RuAl₂ (space group I4/mmm), ruthenium-site lead, x_Pb = 11.1% / DFT-LDA / total spin moment per cell: 0.013 μ_B / largest local magnetic moment (spin contribution): 0.002 μ_B
SrMgAg, (100)-oriented film, ca. 9 Å thick, in the ordered crystal's own setting, outermost Ag sites occupied by Hg / r²SCAN (remark: doubtful) / density of states within about 0.2 eV of the Fermi energy: 0.762 states/eV per atom
In₂PSb (space group Ima2), (100) slab, d_slab = 10.9 Å / HSE / VBM depth below vacuum: 5.11 eV
CaSO₄ (calcium sulphate) (space group I4₁/a) / HSE / calculated max. energy gap near EF: 8.250 eV / calculated gap between the highest occupied and lowest unoccupied levels: 8.250 eV
AuCu₃Al₂ (space group I4₁/amd) / PET-OMat-S (machine-learned potential) / C44: 60.03 GPa / VRH Poisson's ratio: 0.369
InAl₂N₃ (space group Cc) / r²SCAN / a: 5.590 Å / unit-cell edge length b: 9.730 Å / c-axis lattice parameter: 5.554 Å
NbW₆Mo (space group P4/mmm), niobium-site tantalum, sublattice concentration 1/4 / r2SCAN+SOC (remark: doubtful: it includes the strain energy of another functional's geometry) / ΔE_sub: -0.17 eV
CsGaP (space group Immm) / HSE / density of states within about 0.4 eV of the Fermi energy: 0.102 states/eV per atom
Sc3In2AlN6 (space group P2/m) / BEEF-vdW / calculated max. energy gap near EF: 1.051 eV / calculated gap between the highest occupied and lowest unoccupied levels: 1.051 eV
PdGaO2 (space group R-3m), (11-20) surface, 5.9 Å film / r²SCAN / surface energy σ: 1.38 J/m2
Pb₅CdSe₃Te₃ (space group Pmm2), lead-site aluminum (site 3 of 5), sublattice concentration 1/10 / optPBE-vdW (remark: doubtful: it includes the strain energy of another functional's geometry) / ΔE_sub: 0.39 eV
In₂AlPSb₂ (space group Cm), aluminum-site silicon (next to 2 P and 2 Sb), sublattice concentration 1/6 / r2SCAN+SOC (remark: doubtful: it includes the strain energy of another functional's geometry) / ΔE_sub: 1.80 eV
Nb₅S₄ (space group I4/m), sulfur-site tellurium, sublattice concentration 1/12 / r2SCAN+SOC (remark: doubtful: it includes the strain energy of another functional's geometry) / ΔE_sub: 1.68 eV
B20 manganese monosilicide, (001) slab, d_slab = 4.5 Å / GGA-PBEsol / work function Φ: 4.46 eV
AuInCr₄S₈ (space group F4̄3m) / r²SCAN / largest local magnetic moment (spin contribution): 2.915 μ_B
γ-InSe (space group R3m), V substituting for Se (site 1 of 2), 1 in 14 / HSE06+D3(BJ) / calculated max. energy gap near EF: 0.750 eV / calculated gap between the highest occupied and lowest unoccupied levels: 0.750 eV / total spin moment per cell: 5 μ_B / largest local magnetic moment (spin contribution): 3.243 μ_B [measured: undoped InSe (rhombohedral, R3m): band gap = 1.32 eV (indirect)]
IrSn₄ (space group P4/nbm), (100) slab, d_slab = 12.7 Å / HSE / calculated band-gap energy: 0.00 eV [measured: bulk IrSn4 (I41/acd): band gap = 0 eV (a metal, no gap)]
RbMgBi (space group P4/nmm), bismuth-site antimony, sublattice concentration 1/8 / r2SCAN0 / calculated max. energy gap near EF: 1.839 eV / calculated gap between the highest occupied and lowest unoccupied levels: 1.839 eV
InMnTiS₃ (space group Cmcm), neutral sulfur-on-titanium antisite defect, supercell size: 36 atoms, reference: pure elements / GGA-PBEsol (remark: not the ground state) / defect formation energy: 5.80 eV
IrSn (space group P3̄m1), iridium-site cadmium, sublattice concentration 1/18 / PET-OMAD-S (machine-learned potential) / ΔE_sub: 0.42 eV
In₂MnMoO₆ (space group R3) / GGA-PBEsol / 589 nm reflectivity: 13.48 % / 589 nm refractive index: 2.091 / extinction coefficient k at 589 nm: 0.335 / 193 nm refractive index: 1.787 / extinction coefficient k at 193 nm: 1.277
RuNi₄Si₁₀ (space group C2/m) / HSE03 / density of states within about 0.4 eV of the Fermi energy: 0.207 states/eV per atom
Cs2Mg2Zn6AsP5 (space group Fmm2) / r²SCAN / mean atomic volume: 22.6 Å³ per atom
La₈GeSe₄S₃ (space group R3̄m), neutral lanthanum vacancy (next to 3 S and 3 Se), 32-site supercell / vdW-DF3-opt2 / density of states within about 0.4 eV of the Fermi energy: 0.466 states/eV per atom
CuAu-ordered CuInS2 (space group P-4m2), Cr substituting for In, 1 in 8 / r²SCAN / ΔE_sub: 0.41 eV
NbW₂C₃ (space group P6̄m2), carbon-site nitrogen (next to 6 W), sublattice concentration 1/12 / r²SCAN / density of states within about 0.4 eV of the Fermi energy: 0.295 states/eV per atom
PaP2 (space group P4/nmm) / HSE / density of states within about 0.4 eV of the Fermi energy: 0.374 states/eV per atom
In₅GaSb₆ (space group P1), neutral gallium-on-antimony antisite defect (site 1 of 3), supercell size: 36 atoms, reference: pure elements / PET-OMat-S (machine-learned potential) / defect formation energy: 1.07 eV
Rh₂CoSe₆ (space group C2/m), (110) slab, d_slab = 14.3 Å / HSE (remark: doubtful: it includes the strain energy of another functional's geometry) / surface energy σ: 1.18 J/m2
Rb4BeP2 (space group R-3m), (11-20) surface, 11.5 Å film / GGA-PBEsol / EA: 1.85 eV
Mg₃RhAl₃Si₂ (space group P6̄2m), (101̄0) slab, d_slab = 5.8 Å / HISS / calculated band-gap energy: 0.00 eV
Si₇Ge₂Sn₅ (space group Cm), neutral germanium vacancy (next to 1 Si and 3 Sn), supercell size: 42 atoms, reference: pure elements / r²SCAN (remark: doubtful) / defect formation energy: 1.65 eV